DFT results

We ran PBEsol on trigonal ordered HfGe0.5Sn0.5 (P3m1) (in the Pb2GeSn lattice) and found that its electronic density of states near the Fermi level (within about 0.2 eV) is 1.574 states/eV per atom and its Fermi-surface average of v_F is 2.331 10⁵ m/s. We ran PET-OMat-S (machine-learned potential) on cubic NaBaCeAsO6 (F-43m) (under biaxial strain of -4.5% in the (001) plane) and found that its energy relative to the unstrained structure is 57.90 meV per atom and its direction-averaged in-plane stress σ_ip (positive for tension) is -16.19 GPa. We ran SevenNet-0 (machine-learned potential) on cubic AgSn3 (Pm-3m) (+1.5% shear, axes [001] and [110]) and found that its energy relative to the unstrained structure is 0.014 meV per atom and its shear stress component is 0.011 GPa. We ran PBE on orthorhombic Al3GaSb2As2 (Cmm2) (under biaxial strain of +3.6% in the (001) plane, other dimensions fixed) and found that its orientationally averaged effective hole mass (harmonic average) is 0.084 m₀. We ran PET-OMAD-S+D3(BJ) (machine-learned potential) on rhombohedral Sb2Te3 (R-3m) and found that its atomic volume is 30 Å³ per atom. In the lab, it shows a volume of 31.24 Å³/atom (diffraction). We ran PBE on AgCuAu2Sn2 (Immm) (+0.75% uniaxial strain along [001]) and found that its electronic density of states near the Fermi level (within about 0.2 eV) is 0.357 states/eV per atom. When B20 NiSi (P213) (+1.6% biaxial strain in the (001) plane, other dimensions held) is calculated with PBE, the electronic density of states near the Fermi level (within about 0.2 eV) is 0.356 states/eV per atom, the energy relative to the unstrained structure is 6.609 meV per atom and the direction-averaged in-plane stress σ_ip (positive for tension) is 5.565 GPa. We ran r2SCAN+D3(BJ) on CuPt-ordered InP0.5As0.5 and found that its atomic volume is 27 Å³ per atom.